Calculated properties

1. CsKSe3Zr (C2/c): r²SCAN+SOC valence-band spin splitting Δv 0.00 meV, linear spin-splitting coefficient for holes 0.00 eV Å, CB spin splitting 0.00 meV, conduction-band spin-splitting constant α 0.00 eV Å
2. Cd2O6PaV (R3): DFT-r2SCAN size of the spin moment per vanadium atom with spin-orbit interaction included 1.51 μ_B, total ms (with SOC) 2.00 μB per formula unit
3. Ba2NbO6V (I4/mmm): r²SCAN+U effective mass of electrons 0.65 m₀
4. α-V2O5 (Pmmn): r²SCAN+rVV10 electric field gradient (EFG) Vzz at vanadium nuclei 0.94 ×10²¹ V/m², ηQ(V) 0.10, unsigned quadrupole coupling constant (QCC) of V 1.19 MHz, highest V NQR frequency 0.254 MHz; vs experimental value: field gradient asymmetry 0.04 (for V, by nuclear magnetic resonance, on a single crystal), quadrupole coupling 0.805 MHz (for V, for ⁵¹V, by nuclear magnetic resonance, on a single crystal)
5. ZnO (Pbca): r²SCAN shifted to the HSE06 gap long-wavelength index of refraction 1.91, clamped-ion dielectric permittivity ε(∞) 3.65, refractive index at 589 nm 2.00, birefringence in the long-wavelength limit 0.028, birefringence at 589 nm 0.054, direct absorption onset at α = 1 μm⁻¹ 2.60 eV; vs experimental value: ZnO (hexagonal, P63mc): size of the birefringence 0.016 (at 589 nm); ZnO (wurtzite, P63mc): refractive index 2.008 (one of two listed values), electronic permittivity 3.75
6. C15H11BF2N2 (C2/c): r²SCAN+SOC valence-band spin splitting Δv 0.00 meV, linear spin-splitting coefficient for holes 0.00 eV Å, CB spin splitting 0.00 meV, conduction-band spin-splitting constant α 0.00 eV Å
7. Ge4P4Ru (P1): DFT-r2SCAN elastic tensor component C44 82.4 GPa, elastic tensor component C55 108 GPa, elastic tensor component C66 98.2 GPa, elastic tensor component C14 -6.4 GPa, elastic tensor component C15 5.7 GPa, elastic tensor component C16 8.9 GPa
8. Ca5Ga6 (Cmmm): DFT-r2SCAN elastic tensor component C11 99.5 GPa, elastic tensor component C12 18.8 GPa, elastic tensor component C13 36.9 GPa, elastic tensor component C22 80.2 GPa, elastic tensor component C23 36.2 GPa, elastic tensor component C33 30.4 GPa
9. RbCuS (Pnma): r²SCAN+rVV10 atomic volume 31.8 A^3/atom
10. CsYSnI6 (P312): r²SCAN+rVV10 calculated bandgap 2.96 eV
11. Pd6PtTi2 (C2/m): DFT-r2SCAN volume-normalized absorption cross section of a small nanosphere in water (400–700 nm) 7.5 μm²/μm³, volume-normalized absorption cross section of a small nanosphere in water (700–1350 nm) 3.2 μm²/μm³
12. Ca2IrPd3Sn4 (P-4m2): DFT-r2SCAN atomic volume 21.9 A^3/atom